First-principles data

- Hf2Te in P4/nmm, #129: rev-vdW-DF2 volume per atom 23.7 Å³ per atom
- Lu4Hf3S12 in C2/m, #12: r²SCAN+D4 volume per atom 23.4 Å³ per atom
- Ni5Pt4 in C2/m: r2SCAN volume per atom 13.1 Å³ per atom
- LiTiPt2 in Fm-3m, #225: r2SCAN volume per atom 14.3 Å³ per atom
- KHC2O in P1, #1: r²SCAN+rVV10 volume per atom 12.1 Å³ per atom
- MnFe4Te4 in C2, #5: r2SCAN volume per atom 20.8 Å³ per atom
- HoBeSi in P4/nmm: r2SCAN volume per atom 16.8 Å³ per atom
- LaTi3NbN5 in Pmm2, #25: r2SCAN volume per atom 11.4 Å³ per atom
- Cs8PdI6 in Pm-3m, #221: r²SCAN+rVV10 volume per atom 48.9 Å³ per atom
- Cu2V2O7 in Fdd2, #43: r2SCAN volume per atom 12.8 Å³ per atom; vs expt.: volume = 12.67 Å³/atom (diffraction)
- Ba3PtZrSe2S4 in P21/c, #14: r2SCAN volume per atom 27.7 Å³ per atom
- Ba3Ca2As3 in P63/mcm, #193: r²SCAN+rVV10 volume per atom 32.1 Å³ per atom